| Crystal | Symmetry | Method | Volume [Å³/atom] | lab value |
|---|---|---|---|---|
| CuAl | Pm-3m | PBEsol | 12.9 | CuAl (C2/m): volume 14.03 Å³/atom (diffraction) |
| BiPa<sub>2</sub>SbO<sub>8</sub> | I-4m2 | r²SCAN | 13.4 | - |
| MoRuGe | Pnma | r²SCAN | 14.8 | - |
| Ta<sub>2</sub>W | I4/mmm | r²SCAN | 17.2 | - |
| ordered Na<sub>0.5</sub>Li<sub>0.5</sub>WNF<sub>4</sub> | P-4 | r²SCAN | 14.9 | - |
| wurtzstannite copper cadmium germanium sulfide | - | r²SCAN+rVV10 | 19.5 | volume 19.85 Å³/atom (diffraction) |
| Ag<sub>2</sub>ScGaF<sub>12</sub> | P-1 | r²SCAN+rVV10 | 12.8 | - |
| orthorhombic ferrous disulfide | - | r²SCAN+rVV10 | 13.4 | volume 13.61 Å³/atom (diffraction) |